HSE06 hybrid DFT run on Rb2AuCuSe2 (C2/m), on the lattice of Rb2AuCuTe2 finished: minimum optical phonon frequency ω_min at the Γ point (imaginary modes negative) = 25.17 1/cm
HSE03 run on Mg2Sc2Cu (I4/mmm), -1.5% uniaxial strain along [100], other dimensions held finished: calculated bandgap = 0.00 eV
GGA-PBEsol run on ceria (CeO₂) (Fm3̄m), +1.5% [001] uniaxial strain (remark: without LO-TO splitting) finished: highest Γ-point phonon frequency = 438 1/cm [measured: unstrained CeO2 (cubic fluorite, Fm-3m): highest zone-centre phonon 464 cm⁻¹ (ceramic, 300 K, Raman scattering)]
r2SCAN meta-GGA run on Rb₂TlI₃ (Immm), biaxial ε∥ = -1.5%, (001) plane finished: minimum optical phonon frequency ω_min at the Γ point (imaginary modes negative) = 27.95 1/cm
rVV10 run on KPN2 (Fd-3m) finished: Hill-averaged Poisson ratio = 0.245, longitudinal sound speed in the polycrystalline material = 9.916 km/s, polycrystalline shear wave velocity = 5.760 km/s, ΘD (elastic) = 807.2 K
r2SCAN+D3(BJ) run on Mg₂AsPS₆ (R3) finished: calculated direct gap Eg,dir = 2.748 eV
EAM (force field) run on TaMo (Amm2) finished: cell volume per atom = 16.7 A^3/atom
HSE06 hybrid DFT run on SrMgSSe (R3m) finished: calculated direct gap Eg,dir = 3.638 eV
r2SCAN+rVV10 run on ordered Sn₀.₅Ge₀.₅Se₀.₇₅Te₀.₂₅ (Pm), +1.5% [010] uniaxial strain finished: cell volume per atom = 27.0 A^3/atom
mBEEF run on Zr₂VWCo₂Si₄ (C222) finished: magnetic moment per atom = 0.48 μB per atom
r2SCAN meta-GGA run on TaGe (I4₁md) finished: minimum optical phonon frequency ω_min at the Γ point (imaginary modes negative) = 91.36 1/cm
WC run on PtNiCuAl₂ (Cm) finished: cell volume per atom = 14.4 A^3/atom
AM05 run on BaPb2F6 (Immm), at 10 GPa finished: calculated direct gap Eg,dir = 4.892 eV
MACE-MPA-0+D3(BJ) (machine-learned potential) run on Ba2BiNbO6 (C2/m) finished: cell volume per atom = 16.1 A^3/atom
HSE06 hybrid DFT run on Sb₂S₃ (Fdd2) finished: cell volume per atom = 31.0 A^3/atom [measured: Sb2S3 (Pnma): volume 24.16 Å³/atom (diffraction)]
r2SCAN+D3(BJ) run on Cu4TaNb3O12 (C2) finished: enthalpy of formation = -2.16 eV per atom
GGA-PBEsol run on La₂RhC (Immm) finished: bulk elastic modulus = 49 GPa
WC run on HgBr₃ (C2) (remark: doubtful: it relaxed to a cell whose proportions differ from the given one's by over 8%) finished: cell volume per atom = 34.3 A^3/atom
HISS run on tetragonal LaNbO₄, +1.6% biaxial strain parallel to (001), zero out-of-plane strain finished: calculated direct gap Eg,dir = 6.727 eV, strain energy per atom = 7.096 meV per atom, mean in-plane normal stress in the tension-positive convention = 4.878 GPa [measured: LaNbO4 (C2/c): optical gap 4.35 eV (from a fit that allows for excitons, at an unstated temperature, by diffuse reflectance, on a powder)]
GGA-PBEsol run on YMgRh₂Ge₂ (P3̄m1) finished: minimum optical phonon frequency ω_min at the Γ point (imaginary modes negative) = 113.1 1/cm, 300 K lattice-scattering resistivity in the basal plane = 17.18 μΩ cm, ρph(300 K) along c = 25.60 μΩ cm, λe-ph = 0.370, average distance an electron travels between collisions at 300 K = 6.861 nm
r2SCAN meta-GGA run on Sc2C3N6 (C2/m) finished: average distance from the Sc site to its 7 nearest neighbors = 2.293 Å
optB88-vdW run on Ta₂Hf₅ (I4/mmm) finished: electronic DOS in a window of about ±0.2 eV centered on the Fermi energy = 1.493 states/eV per atom
r2SCAN meta-GGA run on Mg3CdS4 (R-3m) (remark: without LO-TO splitting) finished: highest Γ-point phonon frequency = 383 1/cm
r2SCANh run on CsTlY₂Se₄ (P6̄m2) finished: cell volume per atom = 30.7 A^3/atom
GGA-PBEsol run on LiAg₃TiSeS₃ (R3m) (remark: doubtful: the cell and its end members may not have kept one structure) finished: excess enthalpy over a mechanical mixture of P4̄3m LiAg₃TiSe₄ and P4̄3m LiAg₃TiS₄ = -0.626 meV per atom
PET-OMat-S+D3(BJ) (machine-learned potential) run on α-quartz SiO₂ (P3₂21) finished: cell volume per atom = 12.7 A^3/atom [measured: volume 12.57 Å³/atom (diffraction)]
BEEF-vdW run on NiIn₂ (P4/mmm) finished: minimum optical phonon frequency ω_min at the Γ point (imaginary modes negative) = 64.98 1/cm
r2SCAN0 run on KTlSn₂Br₆ (R3) (remark: doubtful: it relaxed to a cell whose proportions differ from the given one's by over 8%) finished: calculated bandgap = 4.27 eV
PET-MAD-S 1.6 (machine-learned potential) run on LaCd (R-3m) finished: cell volume per atom = 30.1 A^3/atom [measured: LaCd (Pm-3m): volume 29.66 Å³/atom (diffraction)]
BEEF-vdW run on TiRh₂ (Cmmm), biaxial ε∥ = -0.5%, (001) plane finished: cell volume per atom = 14.6 A^3/atom
r2SCAN+D3(BJ) run on HfZrPtS₆ (P3m1), +2.25% biaxial strain parallel to (0001), zero out-of-plane strain finished: calculated direct gap Eg,dir = 1.448 eV
OFR2 run on CdPbPAs (R3m) finished: cell volume per atom = 28.0 A^3/atom